Computed values

Pd2TeO6 (P312) by HSE06 => ΔH$_f$ -0.6 eV atom⁻¹
PbLuLi (No. 62) by r²SCAN => V/N 23 A^3/atom
Co8Ge (R-3) by r²SCAN => ΔH$_f$ 0.0 eV atom⁻¹
FeMg$_2$H$_4$ (No. 63) by HSE06 => calculated band gap E$_g$ 1.9 eV
FeSr$_4$O$_5$ (No. 47) by r2SCAN+U+rVV10 => V/N 16 A^3/atom
hübnerite (manganese tungstate) by r2SCAN+rVV10 => V/N 11 A^3/atom; vs measured: volume = 11.58 Å³/atom (diffraction)
Co$_4$MnMg (No. 216) by r²SCAN => largest atomic magnetic moment 3.81 μ_B, saturation magnetization 1.64 T, magnitude of the spin polarisation P at the Fermi energy 58 %, energy by which FM order is favored over the best competing order 164 meV per magnetic atom
Au$_3$Ho (No. 12) by PBE => V/N 20 A^3/atom; vs measured: Au3Ho (Pmmn): volume = 19.13 Å³/atom (diffraction)
FeTlCs$_2$F$_6$ (No. 225) by r2SCAN+U => ΔH$_f$ -2.7 eV atom⁻¹
CuBi$_2$S$_2$Cl$_3$ (No. 12) by vdW-DF3-opt2 => ΔH$_f$ -0.7 eV atom⁻¹
La4O4Se3 (Imm2), no spin by r2SCAN+rVV10 => calculated band gap E$_g$ 1.6 eV; vs measured: La4O4Se3 (Amm2): band gap = 1.89 eV (diffuse reflectance)
Mn$_5$Na$_6$Te$_8$ (No. 5) by r²SCAN => ΔH$_f$ -0.9 eV atom⁻¹
P8O15 (R3) by r2SCAN+D4 => total magnetic moment per atom 0.0 μ_B/atom
FeCuLaBaO$_5$ (No. 25) by r2SCAN+U => total magnetic moment per atom 0.0 μ_B/atom
CdSeO$_3$ (No. 14) by GW (G₀W₀@r2SCAN) => calculated band gap E$_g$ 6.0 eV
CuRh$_2$Si (No. 62) by r²SCAN (remark: the magnetic order is undecided) => largest atomic magnetic moment 0.15 μ_B, saturation magnetization 0.07 T, magnitude of the spin polarisation P at the Fermi energy 4 %, energy by which FM order is favored over the best competing order 1 meV per magnetic atom
FeTi$_3$B$_5$ (No. 164) by r²SCAN => crystallographic density D$_x$ 4.88 g/cm^3, energy relative to competing phases 87 meV atom⁻¹, cohesive energy 6.40 eV atom⁻¹, DOS at the Fermi level 0.25 per eV per atom
Ce$_4$La$_3$O$_{10}$Te$_2$ (No. 107) by PBE => crystallographic density D$_x$ 6.74 g/cm^3, energy relative to competing phases 11 meV atom⁻¹, cohesive energy 6.67 eV atom⁻¹, DOS at the Fermi level 0.84 per eV per atom
Ba2PdWO6 (Fm-3m) by r²SCAN => ΔH$_f$ -2.4 eV atom⁻¹
Ag$_2$NaF$_6$ (No. 1) by r²SCAN => total magnetic moment per atom 0.0 μ_B/atom
GaPd$_2$Lu (No. 225) by PBE => B$_0$ 115 GPa
TaGdNaKO$_5$ (No. 129) by r²SCAN => total magnetic moment per atom 0.8 μ_B/atom
AlCdCsTe$_3$ (No. 20) by HSE06 => calculated minimum vertical gap between the valence and conduction bands 2.74 eV
NiCl$_3$ (No. 167) by PBE => total magnetic moment per atom 0.2 μ_B/atom